| Compound | Space group | System | Method | Remark | Result | experimental value |
|---|---|---|---|---|---|---|
| Mg-Zr-Ti compound MgZr₂Ti | P4/mmm | - | r2SCAN meta-GGA | - | unit-cell parameter a 3.038 Å; c 9.375 Å; D_calc 4.885 g/cc; mean nearest-neighbor separation 3.014 Å; min. internuclear distance 3.006 Å | - |
| Bi₃Te₂Se | P3̄m1 | substitutional molybdenum on the bismuth site (site 2 of 3), 1/18 substitution | r2SCAN+rVV10 | - | unit-cell parameter a 4.325 Å; c 24.33 Å; average bond length at the dopant site (6 nearest neighbors) 2.779 Å; relative variation of the volume per atom -1.315 % | - |
| purple plague (AuAl2) | Fm-3m | Cu substituting for Al, 1 in 32 | r2SCAN meta-GGA | - | unit-cell parameter a 6.005 Å; average bond length at the dopant site (4 nearest neighbors) 2.646 Å; relative variation of the volume per atom -0.243 % | - |
| NiAl2O4 | I41/amd | Se substituting for Ni, 1 in 4 | DFT (PBEsol) | - | unit-cell parameter a 5.808 Å; c 8.082 Å; average bond length at the dopant site (4 nearest neighbors) 2.116 Å; relative variation of the volume per atom 3.779 % | - |
| Be₃CdZn₂Te₆ (beryllium cadmium zinc telluride) | P3m1 | substitutional arsenic on the tellurium site (site 2 of 6), 1/24 substitution | r2SCAN meta-GGA | - | unit-cell parameter a 4.161 Å; c 21.00 Å; average bond length at the dopant site (4 nearest neighbors) 2.352 Å; relative variation of the volume per atom -1.353 % | - |
| Ca₂MnNi₄Ge₃ (calcium manganese nickel germanide) | C222 | substitutional yttrium on the calcium site, 1/6 substitution | DFT (PBEsol) | not the ground state | unit-cell parameter a 5.583 Å; unit-cell parameter b 5.591 Å; c 10.01 Å; average bond length at the dopant site (16 nearest neighbors) 3.099 Å; relative variation of the volume per atom -0.353 % | - |
| ilmenite LiNbO₃ | - | substitutional nickel on the lithium site, 1/8 substitution | r2SCAN meta-GGA | - | unit-cell parameter a 5.203 Å; c 14.16 Å; average bond length at the dopant site (6 nearest neighbors) 2.121 Å; relative variation of the volume per atom -0.672 % | - |
| Fe-Pt-Ni compound Fe₃PtNi₁₂ | Pmmm | - | DFT (PBEsol) | - | unit-cell parameter a 3.496 Å; unit-cell parameter b 4.990 Å; c 9.996 Å | - |
| Sr-Rh-Sn compound Sr₂Rh₃Sn | R3̄m | substitutional barium on the strontium site, 1/8 substitution | r2SCAN meta-GGA | - | unit-cell parameter a 5.824 Å; c 12.72 Å; average bond length at the dopant site (16 nearest neighbors) 3.364 Å; relative variation of the volume per atom 0.907 % | - |
| TaWS3Se | Cm | - | r2SCAN+D3(BJ) | - | unit-cell parameter a 12.52 Å; unit-cell parameter b 3.282 Å; c 5.691 Å; angle β between the conventional lattice vectors a and c 98.77 deg | - |
| GaAl₂N₂P | P3m1 | - | r2SCAN meta-GGA | - | unit-cell parameter a 3.353 Å; c 8.430 Å; D_calc 3.696 g/cc; mean nearest-neighbor separation 1.989 Å; min. internuclear distance 1.887 Å | - |
| Mn-Ru-Fe-Ga compound MnRuFeGa | R3m | - | DFT (PBEsol) | - | unit-cell parameter a 4.088 Å; c 9.993 Å | - |
| L12 TiCo3 | Pm-3m | Pb substituting for Ti, 1 in 8 | r2SCAN meta-GGA | doubtful | unit-cell parameter a 3.612 Å; average bond length at the dopant site (12 nearest neighbors) 2.632 Å; relative variation of the volume per atom 2.189 % | - |
| Ta-W compound TaW₇ | Pm3̄ | - | r2SCAN meta-GGA | - | unit-cell parameter a 5.080 Å | - |
| TiNb5Al2C4 | P-3m1 | - | r2SCAN meta-GGA | - | unit-cell parameter a 3.106 Å; c 19.05 Å | - |
| Fe3Ge | Fm-3m | - | DFT (PBEsol) | - | unit-cell parameter a 5.632 Å | Fe3Ge (Fm-3m): a = 5.77 Å (nanostructure, HAADF-STEM) |
| Sn₅Te₆ (tin telluride) | C2/m | - | r2SCAN meta-GGA | - | unit-cell parameter a 7.599 Å; unit-cell parameter b 13.29 Å; c 7.669 Å | - |
| ordered CsNa₀.₅Li₁.₅As | Pm | substitutional potassium on the sodium site, 1/4 substitution | r2SCAN meta-GGA | - | unit-cell parameter a 6.800 Å; unit-cell parameter b 4.644 Å; c 7.341 Å; average bond length at the dopant site (6 nearest neighbors) 3.222 Å; relative variation of the volume per atom 0.661 % | - |
| ordered Ge₀.₂Si₀.₈O₂ | Cm | - | HSE06 hybrid DFT | - | unit-cell parameter a 13.97 Å; unit-cell parameter b 7.276 Å; c 7.261 Å | - |
| Ti3Ge | I4/mmm | Bi substituting for Ge, 1 in 9 | r2SCAN meta-GGA | - | unit-cell parameter a 3.903 Å; c 8.591 Å; average bond length at the dopant site (12 nearest neighbors) 2.942 Å; relative variation of the volume per atom 1.871 % | - |
| Sc₅ZrP₆ (scandium zirconium phosphide) | C2/m | - | r2SCAN meta-GGA | - | unit-cell parameter a 6.501 Å; unit-cell parameter b 11.26 Å; c 6.501 Å | - |
| Ag-Sn compound Ag₃Sn | - | (0001)-cut slab, with a thickness of about 7 Å | DFT (PBEsol) | - | unit-cell parameter a 5.934 Å; mean nearest-neighbor separation 2.932 Å; thickness d from the bottommost to the topmost atom 4.920 Å | - |
| Ba2LaTaO6 | C2/m | Sr substituting for La, 1 in 4 | r2SCAN meta-GGA | - | unit-cell parameter a 10.52 Å; unit-cell parameter b 6.093 Å; c 6.176 Å; average bond length at the dopant site (6 nearest neighbors) 2.438 Å; relative variation of the volume per atom 0.240 % | - |
| Sn₂Si₅ (tin silicide) | P1 | - | r2SCAN meta-GGA | - | unit-cell parameter a 4.048 Å; unit-cell parameter b 9.116 Å; c 10.00 Å | - |
| RbScIn2Cl6 | R3 | Pb substituting for In (site 2 of 2), 1 in 6 | DFT (PBEsol) | - | unit-cell parameter a 7.636 Å; c 18.62 Å; average bond length at the dopant site (6 nearest neighbors) 3.282 Å; relative variation of the volume per atom -0.672 % | - |
| AgInTe2 | I-42d | Mn substituting for Ag, 1 in 8 | r2SCAN meta-GGA | - | unit-cell parameter a 6.517 Å; c 12.90 Å; average bond length at the dopant site (4 nearest neighbors) 2.725 Å; relative variation of the volume per atom 0.441 % | - |
| ordered Cd₀.₂Hg₀.₂Zn₀.₆Te | R3m | - | HSE06 hybrid DFT | - | unit-cell parameter a 4.458 Å; c 54.89 Å; D_calc 6.048 g/cc; mean nearest-neighbor separation 2.707 Å; min. internuclear distance 2.657 Å | - |
| Rh-Co compound RhCo₈ | I4/mmm | - | DFT (PBEsol) | - | unit-cell parameter a 7.464 Å; c 3.507 Å; D_calc 9.765 g/cc; mean nearest-neighbor separation 2.428 Å; min. internuclear distance 2.412 Å | - |
| AlB₂N₃ | P6₃mc | substitutional zinc on the aluminum site, 12.5% Zn substitution | r2SCAN meta-GGA | - | unit-cell parameter a 2.736 Å; c 13.70 Å; average bond length at the dopant site (4 nearest neighbors) 1.885 Å; relative variation of the volume per atom 0.032 % | - |
| Mg-Pt-Bi compound Mg₃Pt₁₂Bi | P4/mmm | substitutional zinc on the platinum site (site 3 of 5), 1/24 substitution | r2SCAN meta-GGA | - | unit-cell parameter a 3.980 Å; c 15.88 Å; average bond length at the dopant site (12 nearest neighbors) 2.756 Å; relative variation of the volume per atom -0.228 % | - |
| SrIn₂P₂ (strontium indium phosphide) | R3̄m | substitutional tin on the indium site, 1/14 substitution | r2SCAN meta-GGA | - | unit-cell parameter a 4.134 Å; c 27.09 Å; average bond length at the dopant site (4 nearest neighbors) 2.704 Å; relative variation of the volume per atom 1.094 % | - |
| GaBPSb | P3m1 | substitutional silicon on the phosphorus site, 1/9 substitution | r2SCAN meta-GGA | - | unit-cell parameter a 3.754 Å; c 6.313 Å; mean shortest interatomic distance from the doping site 2.010 Å; relative variation of the volume per atom 0.271 % | - |